| compound | space group | case | functional | valence band maximum below the vacuum level [eV] | experiment |
|---|---|---|---|---|---|
| ScOF | Fddd | (011) surface | r²SCAN | 7.40 | - |
| KCaI3 | Cmcm | (130) surface | r2SCAN+rVV10 | 5.90 | - |
| TaO(AsO₄) | P2₁2₁2₁ | (010) slab | r²SCAN | 8.40 | - |
| Cs₂YbI₂Br₂ | I4/mmm | (001) slab | r2SCAN+rVV10 | 2.07 | - |
| spinel-type Li₂MoO₄ | - | (100) slab | r²SCAN | 7.72 | - |
| PoO₂ | Fm3̄m | (331) slab | r2SCAN+rVV10 | 5.68 | - |
| BaTa2O6 | P4/mmm | (001) surface | r2SCAN+rVV10 | 8.46 | - |
| LaSi2P2N7 | Pmn21 | (010) surface | r²SCAN | 5.73 | - |
| CaAlTeI₃ | P2₁/m | (001) slab | r2SCAN+rVV10 | 6.06 | - |
| MgSnI4 | P-3m1 | (0001) surface | r2SCAN+rVV10 | 5.54 | - |
| YScS3 | Pnma | (101) surface | r2SCAN+rVV10 | 5.65 | - |
| 2H-MoS₂ | - | (0001) slab | r2SCAN+rVV10 | 5.71 | MoS2 (2H monolayer, P63/mmc): ionisation energy = 6.02 eV (monolayer, UPS) |
| Ca₂CeO₄ | Pbam | (010) slab | r²SCAN | 4.76 | - |
| TlPd₂S₃ | P3̄m1 | (0001) slab | r2SCAN+rVV10 | 5.14 | - |
| Li8HgCd3Cl16 | P2/m | (001) surface | r2SCAN+rVV10 | 8.45 | - |
| chalcopyrite CuGaS₂ | - | (110) slab | r²SCAN | 5.49 | - |